DFT results

Within r2SCAN, Ba2Ga2TaNbO10 in P-1 is found to have a static relative permittivity of 31.5.

Within PBEsol, Ca5MgSe6 in Cm is found to have a static relative permittivity of 6.6.

Within r2SCAN, ScAlO3 in P21/m is found to have a static relative permittivity of 9.7.

SrCaNCl in R3m was studied in r2SCAN, where its static relative permittivity equals 13.1.

LaYV2O8 in I-4 (-3% biaxial strain in the (100) plane, other dimensions held) was studied in PBEsol, where its static relative permittivity equals 17.0.

Be2Zn3Se4Te in R3m was studied in PBEsol, where its static relative permittivity equals 9.5.

In2Al3As3P2 in Imm2 (at 8 GPa) was studied in r2SCAN, where its static relative permittivity equals 10.5.

Sr2SiO4 in I4/mmm was studied in PBEsol, where its static relative permittivity equals 16.6.

K2PtSe2 in Immm was studied in PBEsol, where its static relative permittivity equals 10.2.

Within r2SCAN, Ag2CuTaTe4 in P-42m (at 6 GPa) is found to have a static relative permittivity of 9.6.

Within PBEsol, Cs3La3Te2S4 in P1 is found to have a static relative permittivity of 14.3.

AlGa2P2Sb in Cm (+2% biaxial strain in the (100) plane) was studied in PBEsol (remark: doubtful), where its static relative permittivity equals 14.4.

Within PBEsol, In2Al3PAs4 in I-4m2 (+2.4% shear strain between [001] and [100]) (remark: doubtful) is found to have a static relative permittivity of 13.4.

Within PBEsol, Li2SnGeSe3S in Cm (ε_biax = -0.8% in the (100) plane) is found to have a static relative permittivity of 29.2.

Within r2SCAN+D3(BJ), LiNbO3-type MgTiO3 is found to have a static relative permittivity of 21.7. Measurements on MgTiO3 (R-3) find a static permittivity of 16 (microwave circulator material).

Within r2SCAN, MgZnCdSe3 in P21 is found to have a static relative permittivity of 8.5.

MgHgTe2 in Pmn21 was studied in PBEsol (remark: doubtful), where its static relative permittivity equals 13.9.

Within PBEsol, In2Al5As4P3 in R3m (remark: doubtful) is found to have a static relative permittivity of 12.2.

Ag2CdGeCl6 in R3 was studied in PBEsol, where its static relative permittivity equals 18.9.

Within r2SCAN, Mg2Zn3Te5 in I-4m2 (+1.5% uniaxial strain along [110]) is found to have a static relative permittivity of 9.3.

Fr2TlInCl6 in Fm-3m was studied in r2SCAN, where its static relative permittivity equals 11.7.

Within PBEsol, BeZn3Te4 in I-42m (+2% (001) biaxial strain, out-of-plane dimension fixed) is found to have a static relative permittivity of 11.3.

Within PBEsol, Sc2InAlN4 in R-3m is found to have a static relative permittivity of 36.6.

Sr3BaS4 in Pm-3m was studied in PBEsol, where its static relative permittivity equals 13.1.

KScTe2 in R-3m was studied in r2SCAN, where its static relative permittivity equals 14.1.

CsRbCa2As2 in P4mm was studied in PBEsol, where its static relative permittivity equals 12.7.

ScZnInO4 in Imma was studied in PBEsol, where its static relative permittivity equals 14.2.

Within r2SCAN, α-Zn2V2O7 (uniaxial strain ∥ [001]: -1.5%, transverse dimensions constant) is found to have a static relative permittivity of 9.3. Experimentally, unstrained Zn2V2O7 (C2/c) has a static permittivity of 9.67 (polycrystal, microwave dielectric measurement).

Within PBEsol, K2Li2TiSe4 in C222 is found to have a static relative permittivity of 11.5.

Within PBEsol, Ga2SeTe2 in Cc (remark: doubtful) is found to have a static relative permittivity of 13.7.

Within r2SCAN, moganite (SiO2) in C2/c (+1% biaxial strain in the (010) plane) is found to have a static relative permittivity of 4.3. When unstrained SiO2 (amorphous, vitreous silica) is measured, the static permittivity is 3.8 (293 K).

Ba2Nb2O7 in C2/m (-3% uniaxial strain along [010]) was studied in r2SCAN, where its static relative permittivity equals 8.0.